First-principles data

[r²SCAN] tetragonal PbTiO3 [P4mm]: formation enthalpy = -2.55 eV/atom [measured: formation enthalpy = -1198.7 kJ/mol (macedonite, 298.15 K)]
[r²SCAN] InSiAsO6 [P312], (2-1-12) surface: E_vac − E_VBM = 7.27 eV
[r²SCAN] S1 Te1 Zn2 (40-1) surface [Cm] (remark: may be polar): surface formation energy = 0.45 J/m²
[r²SCAN] Fe3Pd8 [C2/m]: formation enthalpy = -0.15 eV/atom
[r2SCAN+U+rVV10] F15 Sn2 Ti2 (101) surface [P1]: surface formation energy = 0.21 J/m²
[r²SCAN] Au1 Ir3 Sn4 [Pmn2_1]: formation enthalpy = -0.24 eV/atom
[r²SCAN] Ir1 Mg1 O4 [P2_1/c]: magnetization M = 0.00 μB/atom
[r²SCAN] Mn1 N1 Sc1 [P4/nmm]: calculated density = 5.07 g/cm3, E_compound − E_competing phases = 43 meV per atom, E_coh per atom = 5.42 eV/atom, DOS(EF) = 0.25 per eV per atom
[r²SCAN] epsilon-Ag3Sn: formation enthalpy = 0.02 eV/atom [measured: formation enthalpy = -16.7 kJ/mol (ε, 298 K, nominal composition Ag0.744Sn0.256, tin solution calorimetry)]
[r²SCAN] N2 O4 Sc5 (001) surface [Cmcm]: workfunction = 2.60 eV
[r²SCAN] Al1 Ga2 P3 (010) surface [Cc]: surface formation energy = 0.94 J/m²
[r2SCAN+D4] VIO5 [P21]: formation enthalpy = -1.36 eV/atom
[r²SCAN] hexagonal Sm2O3 (01-11) surface [P-3m1]: surface formation energy = 0.97 J/m²
[r²SCAN] Ba5 O2 Sb2 [P4/mmm], elements: metals: lowest E_f (antisite pair) = 6.43 eV
[HSE06] Zr3Au4Sn4 [I-42m]: theoretical energy band gap = 0.59 eV
[r²SCAN] Ti2C [R-3m]: calculated density = 4.52 g/cm3, E_coh per atom = 6.39 eV/atom, DOS(EF) = 0.671 per eV per atom
[r²SCAN] Br2 S2 Ta1 [C2/m]: formation enthalpy = -0.95 eV/atom
[r²SCAN] As4 Os5 S6 [P2_1/c]: calculated density = 9.77 g/cm3, E_compound − E_competing phases = 51 meV per atom, E_coh per atom = 5.05 eV/atom
[r²SCAN] Cd2 Fe1 Ti2 [I4/mmm]: formation enthalpy = -0.09 eV/atom
[r2SCAN+rVV10] Ba1 Cd1 Se2 [Pnma]: formation enthalpy = -1.56 eV/atom
[r²SCAN] beta-ZrMo2O8: cell volume per atom = 13.1 A^3/atom [measured: volume = 13.00 Å³/atom (diffraction)]
[PET-MAD, on a structure that it relaxed and DFT didn't] As2 K1 Rh2 (001) surface [I4/mmm], slab: large: E_ads(CO) from MLIP relaxation = -0.34 eV
[r²SCAN] Ho1 Pt1 (211) surface [Pnma]: surface formation energy = 1.34 J/m²
[r²SCAN] Ag1 Cu2 S2 Ta1 Te2 [I-4m2]: formation enthalpy = -0.49 eV/atom